First-principles data

| Formula | Space group | Case | Functional | Remark | Result | expt. |
|---|---|---|---|---|---|---|
| cementite-type nickel carbide | - | - | AM05 | - | DOS within ~0.4 eV of E_F 0.690 states/eV per atom | - |
| orthorhombic CuN2Ti | Pnma, #62 | - | r2SCAN | - | DOS within ~0.4 eV of E_F 0.251 states/eV per atom | - |
| monoclinic CoNi3Sn6Y | Cm, #8 | biaxially strained by -3% in the (001) plane | BLYP | - | DOS within ~0.4 eV of E_F 0.575 states/eV per atom | - |
| TaCoTe2 | P21/c | at 3 GPa | rev-vdW-DF2 | - | DOS within ~0.4 eV of E_F 0.753 states/eV per atom | - |
| tetragonal Ba7Bi3S2 | I4/mmm, #139 | - | optB88-vdW | - | DOS within ~0.4 eV of E_F 0.417 states/eV per atom | - |
| tetragonal Cr2NiZn | P4/mmm, #123 | - | HSE03 | - | DOS within ~0.4 eV of E_F 0.474 states/eV per atom; largest on-site spin moment 3.207 μB | - |
| orthorhombic Mo6Nb5Ta | Immm, #71 | biaxially strained by -1.5% in the (100) plane | r2SCAN | - | DOS within ~0.4 eV of E_F 0.658 states/eV per atom; E(ε) − E(0) 7.796 meV per atom; average in-plane normal stress (+ tensile, − compressive) -4.913 GPa | - |
| monoclinic P2Pd8Sb | C2/m, #12 | - | r2SCAN | - | DOS within ~0.4 eV of E_F 0.366 states/eV per atom | - |
| NbB2 | P63/mmc | - | HSE06 | - | DOS within ~0.4 eV of E_F 0.089 states/eV per atom; Young's modulus (Voigt–Reuss–Hill average) 568.6 GPa; c11 574.7 GPa; c13 130.9 GPa; c33 668.6 GPa; c44 258.0 GPa | NbB2 (P6/mmm): Young's modulus = 630 GPa |
| high-temperature trivanadium pentoxide | C2/c, #15 | at 2.5 gigapascals | r2SCAN | - | DOS within ~0.4 eV of E_F 0.489 states/eV per atom; near-E_F spin polarization 99.91 %; largest on-site spin moment 1.736 μB | V3O5 (P2/c): ordered moment = 1.28 μB (for V, the largest among four V sites, at 1.5 K, by neutron diffraction, on a powder) |
| Pb2AsP | Amm2 | - | MS2 | - | DOS within ~0.4 eV of E_F 0.353 states/eV per atom | - |
| Ti2Mo8AlNi | P-1 | - | PBEsol | - | DOS within ~0.4 eV of E_F 0.969 states/eV per atom | - |
| trigonal Mo3S6SnTe2 | P3m1, #156 | - | r²SCAN+D3(BJ) | - | DOS within ~0.4 eV of E_F 0.099 states/eV per atom | - |
| La4IrO7 | C2/m | -4.5% uniaxial strain along [010] | BEEF-vdW | - | DOS within ~0.4 eV of E_F 0.122 states/eV per atom | - |
| monoclinic Mo3ReS6Te2 | Cm, #8 | at 2 gigapascals | rev-vdW-DF2 | - | DOS within ~0.4 eV of E_F 0.255 states/eV per atom | - |
| rhombohedral HfNb3O8 | R-3m, #166 | biaxially strained by +1% in the (0001) plane | MS-B86bl | - | DOS within ~0.4 eV of E_F 0.686 states/eV per atom | - |
| cubic zirconium (Zr) | Fm-3m, #225 | - | N12 | - | DOS within ~0.4 eV of E_F 1.434 states/eV per atom; Γ-point frequency of the computational cell's topmost phonon branch 254.7 cm^-1 | - |
| tetragonal NiPt2Zn | I4/mmm, #139 | AFM, alternating (110) planes | AM05 | - | DOS within ~0.4 eV of E_F 1.012 states/eV per atom; largest on-site spin moment 0.639 μB | - |
| tetragonal CFe2NiZn | P4/mmm, #123 | uud state | rMS-RPBEl | - | DOS within ~0.4 eV of E_F 0.640 states/eV per atom; near-E_F spin polarization -23.23 %; largest on-site spin moment 2.179 μB | - |
| monoclinic ordered Ti5Ta0.5Nb0.5 | C2/m, #12 | biaxially strained by +3.6% in the (001) plane | r²SCAN+rVV10 | - | DOS within ~0.4 eV of E_F 1.548 states/eV per atom; E(ε) − E(0) 7.682 meV per atom; average in-plane normal stress (+ tensile, − compressive) 2.170 GPa | - |
| Ti12CO3N2 | Cmm2 | at 7.5 GPa | HSE06 | - | DOS within ~0.4 eV of E_F 0.356 states/eV per atom | - |
| tetragonal CoFe3Ni12 | P4/mmm, #123 | - | vdW-DF2 | - | DOS within ~0.4 eV of E_F 1.092 states/eV per atom; near-E_F spin polarization -63.94 %; largest on-site spin moment 2.768 μB | - |
| cubic O12ReU3 | Im-3m, #229 | biaxially strained by +2.25% in the (110) plane | TM | doubtful | DOS within ~0.4 eV of E_F 0.744 states/eV per atom; near-E_F spin polarization 23.74 % | - |
| W5MoN6 | P3m1 | +1% biaxial strain in the (0001) plane | r2SCAN | - | DOS within ~0.4 eV of E_F 0.662 states/eV per atom; E(ε) − E(0) 3.153 meV per atom; average in-plane normal stress (+ tensile, − compressive) 4.255 GPa | - |